crystal  space group  case  method  remark  calculated bandgap [eV]  measured
IrAgCuGa  F-43m  -  PBEsol  -  0.00  -
Sn2TiSe4Te2  C2/m  -  vdW-DF3-opt2  -  0.00  -
CsNO3  R3m  -  TASK  -  4.28  -
Zn2Y6Ga3Si  I4mm  fixed Mg2Y6Ga3Si cell  HSE06  -  0.00  -
In2SbAs  I-42d  -  HSE06  -  0.25  InAs0.50Sb0.50 (alloy, zinc blende, F-43m): band gap = 0.11 eV (film, 5 K, magneto-infrared transmission)
monoclinic wolframite-type CuWO4  -  -  HISS  not the ground state; doubtful  4.10  CuWO4 (P-1): band gap = 2.3 eV
Ca3YLu2Rh6  Cmmm  -  r²SCAN  -  0.00  -
SrMgAuSi2  I-4m2  -  HISS+SOC  -  0.00  -
NaAlAsH  P63mc  -1% [11-20] uniaxial strain  r²SCAN  -  2.40  -
SiS2  P42/mnm  -  LDA  -  0.00  -
beta-Sn3N4  -  -  PBEsol  doubtful: the gap is so narrow that the bands may be crossed or inverted  0.10  Sn3N4 (γ, spinel, Fd-3m): band gap = 1.6 eV (direct, approximate)
Ge3N4  I-43d  -  DD-r2SCANH  -  3.94  -
Co2HfSi2  I4/mmm  (110) biaxial strain, ε∥ = +2%, ε⊥ = 0  HISS  -  0.00  -
NbAuAl2  P4/mmm  +2% biaxial strain in the (100) plane, other dimensions held  r2SCAN+SOC  -  0.00  -
HfTiZrSn  P4mm  -  SOGGA  -  0.00  -
ScZrRu2  Fm-3m  -  HSE06  -  0.00  -
Y2ZrCu3  P-3m1  -  r²SCAN  -  0.00  -
K2CdCl2Br2  I4/mmm  -  PBE0  -  4.78  -
YZrBi  I4/mmm  -  HSE06  -  0.00  -
Rb3WO3F3  R3  +1.5% shear, axes [1-100] and [11-20]  HISS  -  6.94  -
VFe2Al  Fm-3m  -  PBEsol  -  0.00  -
Cu2SnS3  Cc  +1% [001] uniaxial strain  N12  doubtful: so small a gap may close between the k-points  0.05  -
Sr4Te3  R-3m  at 1 GPa  HSE06  -  0.00  -
LaIBr2  Cmc21  +2% uniaxial strain along [100], other dimensions held  HISS  -  4.08  -